First-principles data

Q: What does rev-vdW-DF2 give for SiPSe3 (C2/m)?
A: The cell volume per atom is 23 Å³/atom.

Task: estimate the GW (G₀W₀@PBE) result for trigonal ordered Al0.5Ga0.5N (P3m1, trigonal).
Answer: calculated lowest direct band-gap energy E_dir 4.061 eV

Q: What does HSE03 give for tetragonal AlInYN3 (P4mm, tetragonal) (remark: doubtful: the step to a band edge, which was taken from another method's bands, may not hold here)?
A: The calculated lowest direct band-gap energy E_dir is 1.092 eV.

Task: estimate the SevenNet-l3i5 (machine-learned potential) result for monoclinic GeBiSbTe4 (P2, monoclinic) (remark: without LO-TO splitting).
Answer: top zone-centre optical mode 156 cm⁻¹

Task: estimate the AM05 result for CaCdAsBr (Pmm2) (at 1 GPa).
Answer: harmonic mean of the directional hole effective masses 1.878 mₑ

Q: What does r2SCAN give for tetragonal BiTh2N2 (I4/mmm, tetragonal)?
A: The a-axis length is 4.071 angstrom, the cell length c is 14.14 angstrom, the volumetric mass density is 9.936 g cm⁻³, the mean nearest-neighbour distance is 2.617 angstrom, the distance from bismuth to the closest atom in its first coordination shell is 3.739 angstrom and the distance from Bi to its farthest first-shell neighbor is 4.079 angstrom.
As measured, BiTh2N2 (I4/mmm) has a = 4.075, c = 13.62 Å ((Na,Bi)2O2Cl type) and a density of 10.3 g/cm³ ((Na0.25Bi0.75)2O2Cl type, X-ray density).

Q: What does r2SCAN give for D023 HfAl3 (I4/mmm)?
A: The a-axis length is 3.973 angstrom, the cell length c is 17.06 angstrom, the volumetric mass density is 6.401 g cm⁻³, the mean nearest-neighbour distance is 2.810 angstrom, the distance from aluminum to the closest atom in its first coordination shell is 2.809 angstrom and the distance from Al to its farthest first-shell neighbor is 2.985 angstrom.
In the lab, it shows a = 3.99, c = 17.15 Å (X-ray diffraction) and a density of 6.31 g/cm³ (X-ray).

Q: What does PBEsol give for lonsdaleite-type tin?
A: The bulk modulus B0 is 43 GPa.
Measurements on Sn (tetragonal, I41/amd) find a bulk modulus of 55.4 GPa (298 K).

Q: What does PBEsol give for monoclinic Al2CuRh (P2/m, monoclinic) (with the lattice vectors of NiCuAl2)?
A: The mean nearest-neighbour distance is 2.525 angstrom and the average Rh-site bond length (12 nearest neighbors) is 2.621 angstrom.

Q: What does PET-OMat-S (machine-learned potential) give for rhombohedral CoMnV2As2 (R3m, rhombohedral) ((11-20) plane strained biaxially by -1.5%)?
A: The minimum optical phonon frequency ω_min at the Γ point (imaginary modes negative) is 131.7 cm⁻¹.

Q: What does PBE give for monoclinic SnTiZr2S8 (C2/m, monoclinic)?
A: The cell volume per atom is 23 Å³/atom.

Q: What does GFN1-xTB (tight binding) give for monoclinic AlGa3In2P6 (Cm, monoclinic)?
A: The minimum optical phonon frequency ω_min at the Γ point (imaginary modes negative) is 49.56 cm⁻¹.

Task: estimate the PBEsol result for monoclinic Al2Ga2N3As (Pm, monoclinic) ([100] axis strained uniaxially by -2%).
Answer: a-axis length 5.368 angstrom, unit-cell edge length b 3.356 angstrom, cell length c 5.871 angstrom, volumetric mass density 4.873 g cm⁻³, mean nearest-neighbour distance 1.968 angstrom and distance from aluminum to the closest atom in its first coordination shell 1.841 angstrom

Q: What does PBE give for alpha-alane (aluminum hydride) ((0001) plane strained biaxially by -2.4%)?
A: The cell length c is 11.93 angstrom, the volumetric mass density is 1.506 g cm⁻³, the mean nearest-neighbour distance is 1.722 angstrom, the distance from aluminum to the closest atom in its first coordination shell is 1.722 angstrom, the distance from Al to its farthest first-shell neighbor is 1.722 angstrom and the strain along the (0001) plane normal is 0.684 %.
In the lab, unstrained AlH3 (R-3c) shows a = 4.449, c = 11.804 Å (powder). In the lab, unstrained AlH3 (α, R-3c) shows a density of 1.477 g/cm³.

Task: estimate the SCAN result for NbSnS4 (C2/m).
Answer: mean density of states in a window of roughly ±0.2 eV centred on EF 0.407 states/eV per atom

Task: estimate the PBEsol result for tetragonal CuPt2 (I4/mmm, tetragonal) (with the lattice vectors of Co2Cu).
Answer: mean density of states in a window of roughly ±0.2 eV centred on EF 0.924 states/eV per atom and mean magnitude of the group velocity on the Fermi surface 4.520 10⁵ m/s